Calculated properties

Sb6AlN3As4 [R3m] | DFT (PBEsol) | volume: 20.6 A^3/atom
tetragonal Be$_{2}$Hg$_{2}$MgSe$_{5}$ [I$\bar{4}$m2, no. 119] | hybrid DFT (HSE06) | volume: 23.4 A^3/atom
cubic perovskite TaSrO$_{3}$ | PET-MAD-S 1.6 (machine-learned potential) | volume: 13.0 A^3/atom
orthorhombic Bi$_{2}$Fr$_{9}$Sb [Immm, no. 71], biaxial ε$_{∥}$ = -0.75%, (010) plane | DFT (r2SCAN) | volume: 54.2 A^3/atom
hexagonal Cd$_{3}$NiPdPtZr$_{3}$ [P$\bar{6}$2m, no. 189] | DFT (r2SCAN) | volume: 18.6 A^3/atom
CsLaO2 [R-3m] | MACE-MPA-0 (machine-learned potential) | volume: 21.8 A^3/atom
tetragonal CdAu$_{2}$SiS$_{4}$ [I$\bar{4}$2m, no. 121] | DFT (PBEsol) | volume: 21.3 A^3/atom
MgZr8 [P6/mmm] | MACE-MPA-0 (machine-learned potential) | volume: 22.9 A^3/atom
Pt7Ni [Fm-3m], -3% uniaxial strain along [111] | DFT (r2SCAN) (remark: doubtful) | volume: 14.8 A^3/atom
tetragonal HgCdMg$_{2}$Te$_{4}$ [I$\bar{4}$, no. 82], biaxial ε$_{∥}$ = +3%, (001) plane | PET-OMat-S (machine-learned potential) | volume: 36.2 A^3/atom
YPd2Al [P63/mmc] | DFT (PBEsol) | volume: 18.3 A^3/atom
orthorhombic CdErCsTe$_{3}$ [Cmcm, no. 63] | DFT (PBEsol) | volume: 36.0 A^3/atom; vs measured: volume = 36.59 Å³/atom (293 K, diffraction)